{"compound": "ordered Mg0.375Zn0.625O", "space_group": "Pm, monoclinic", "system": "+1% uniaxial deformation along [001]", "method": "PET-OMAD-S+D3(BJ) (machine-learned potential)", "atomic volume [Å³/atom]": 11.6}
{"compound": "PbReS2Se2", "space_group": "P3m1, trigonal", "method": "PET-OMat-S (machine-learned potential)", "remark": "doubtful: it includes the strain energy of another functional's geometry", "formation enthalpy [eV/atom]": 0.06}
{"compound": "PdCoSi4", "space_group": "P4/mmm, tetragonal", "system": "ε_biax = +2.25% in the (001) plane", "method": "PBE", "computed E_g [eV]": 0.00}
{"compound": "CdSnGe2O7", "space_group": "C2, monoclinic", "method": "LAK", "computed smallest valence-to-conduction band gap at the same k-point [eV]": 2.973}
{"compound": "ZrVW", "space_group": "Imma, orthorhombic", "system": "ε_biax = -0.5% in the (001) plane", "method": "PBE", "density of states within about 0.2 eV of the Fermi energy [states/eV per atom]": 1.188, "strain energy [meV per atom]": 0.583, "mean in-plane stress (negative in compression) [GPa]": -1.055}
{"compound": "Li8VO6", "space_group": "R-3, rhombohedral", "system": "(0001) in-plane biaxial strain of +2%, no out-of-plane cell relaxation", "method": "SCAN", "remark": "doubtful", "density of states within about 0.4 eV of the Fermi energy [states/eV per atom]": 0.189, "spin polarization near the Fermi level [%]": 100}
{"compound": "ordered Sn0.5Ge0.5O2", "space_group": "P2_1/c, monoclinic", "system": "(001) in-plane biaxial strain of +1.6%, no out-of-plane cell relaxation", "method": "rigid-ion Morse (force field)", "remark": "without LO-TO splitting", "highest Γ-point phonon frequency [cm⁻¹]": 830}
{"compound": "Ga2AlSbAs2", "space_group": "P3m1, trigonal", "method": "PBEsol", "lowest ω_opt(Γ) (< 0 if imaginary) [cm⁻¹]": 46.26}
{"compound": "La3FeAl2O9", "space_group": "P4/mmm, tetragonal", "method": "LDA", "remark": "doubtful: it includes the strain energy of another functional's geometry", "formation enthalpy [eV/atom]": -3.31}
{"compound": "cubic monostrontium ruthenate", "method": "PBE", "remark": "not the ground state; doubtful", "largest on-site spin moment [μB]": 1.174, "observed": "SrRuO3 (Pnma): ordered moment = 1.4 μB (for Ru, neutron powder diffraction)"}
{"compound": "γ-TiCu", "space_group": "P4/nmm", "method": "BLYP", "remark": "doubtful: it includes the strain energy of another functional's geometry", "formation enthalpy [eV/atom]": -0.14, "observed": "formation enthalpy = -19.2 kJ/mol (powder, high-temperature calorimetry)"}
{"compound": "Ru2Ni2GeSi3", "space_group": "Pm, monoclinic", "method": "PBEsol", "atomic volume [Å³/atom]": 12.9}
{"compound": "RbAgCl2", "space_group": "P4/mmm", "method": "vdW-DF", "computed smallest valence-to-conduction band gap at the same k-point [eV]": 2.439}
{"compound": "Ge2PBr", "system": "nanosheet, +1.2% in-plane biaxial strain", "method": "PET-OMAD-S (machine-learned potential)", "strain energy [meV per atom]": 1.457, "mean normal membrane stress (tension positive) [N/m]": 0.903}
{"compound": "Zr2Ti2Hf3Si5", "space_group": "C2", "method": "r2SCAN", "density [g/cm3]": 7.492, "average nearest-neighbor distance ⟨d_NN⟩ [Å]": 2.723, "unit cell dimension a [Å]": 9.537, "unit cell dimension b [Å]": 8.527, "lattice constant c [Å]": 5.201, "β (conventional cell) [°]": 90.82}
{"compound": "NaCrSe2", "space_group": "R-3m, rhombohedral", "system": "-1.5% uniaxial deformation along [1-100]", "method": "PBEsol", "atomic volume [Å³/atom]": 20.0, "observed": "unstrained NaCrSe2 (R-3m): volume = 20.34 Å³/atom (4 K, diffraction)"}
{"compound": "HfSi5N8", "space_group": "I-4, tetragonal", "method": "PBE", "remark": "doubtful", "hole effective mass m_h* harmonically averaged over directions [mₑ]": 1.923}
{"compound": "ZrNbSe4", "space_group": "P-3m1, trigonal", "method": "PBE", "remark": "doubtful: it includes the strain energy of another functional's geometry", "formation enthalpy [eV/atom]": -1.07}
{"compound": "Pb2FeN2", "space_group": "I4/mmm, tetragonal", "method": "PBEsol", "remark": "not the ground state", "density of states within about 0.2 eV of the Fermi energy [states/eV per atom]": 0.642, "spin polarization near the Fermi level [%]": -24.58, "largest on-site spin moment [μB]": 2.782}
{"compound": "MgZnV2F10", "space_group": "C2", "method": "optB88-vdW", "atomic volume [Å³/atom]": 12.6}
{"compound": "ordered V3Sn0.5Ge0.5", "space_group": "Pm-3, cubic", "system": "ε_biax = -1.5% in the (001) plane", "method": "SevenNet-0 (machine-learned potential)", "strain energy [meV per atom]": 4.049, "mean in-plane stress (negative in compression) [GPa]": -3.217}
{"compound": "WTiCSi", "space_group": "R3m, rhombohedral", "method": "PBE", "formation enthalpy [eV/atom]": -0.36}
{"compound": "KScAg4O4", "space_group": "I-4m2", "method": "LDA", "CBM effective mass [mₑ]": 0.33}
{"compound": "perovskite BaZrS3", "space_group": "Pnma", "method": "PBE", "computed E_g [eV]": 1.05, "observed": "band gap = 1.92 eV (single crystal, 295 K, band-to-band photoluminescence)"}
{"compound": "O3-type NaCrS2", "space_group": "R-3m", "system": "-1% biaxial strain in the (0001) plane", "method": "PBEsol", "atomic volume [Å³/atom]": 17.2, "observed": "unstrained NaCrS2 (R-3m): volume = 17.67 Å³/atom (4 K, diffraction)"}
{"compound": "Ga3NAs2", "space_group": "P3m1, trigonal", "system": "-0.5% uniaxial deformation along [0001]", "method": "PBE", "density of states within about 0.2 eV of the Fermi energy [states/eV per atom]": 0.102, "strain energy [meV per atom]": 0.253, "σ (uniaxial, tension positive) [GPa]": -0.730}
{"compound": "RbLuS2", "space_group": "R-3m", "method": "PBE", "hole effective mass m_h* harmonically averaged over directions [mₑ]": 0.514}
{"compound": "VO2(B)", "space_group": "C2/m", "system": "+2% biaxial strain in the (100) plane, other dimensions held", "method": "MACE-MPA-0 (machine-learned potential)", "strain energy [meV per atom]": 8.746, "mean in-plane stress (negative in compression) [GPa]": 5.615}
{"compound": "A15 trivanadium silicide", "space_group": "Pm-3n, cubic", "system": "ε_biax = +0.5% in the (111) plane", "method": "PET-MAD-S 1.6 (machine-learned potential)", "lowest ω_opt(Γ) (< 0 if imaginary) [cm⁻¹]": 170.9}
{"compound": "hexagonal La2O3", "space_group": "P-3m1", "system": "+2% uniaxial strain along [11-20]", "method": "GW (G0W0 from PBE)", "computed smallest valence-to-conduction band gap at the same k-point [eV]": 5.273, "observed": "La2O3 (C-form, Ia-3): optical gap = 5.6 eV (film, onset of strong absorption, UV absorption edge)"}
{"compound": "Pb2HfTiO6", "space_group": "P4/mmm", "method": "PBE", "formation enthalpy [eV/atom]": -2.42}
{"compound": "AlB2-type tantalum diboride", "method": "PW91", "density of states within about 0.2 eV of the Fermi energy [states/eV per atom]": 0.343, "mean Fermi speed [10⁵ m/s]": 8.573}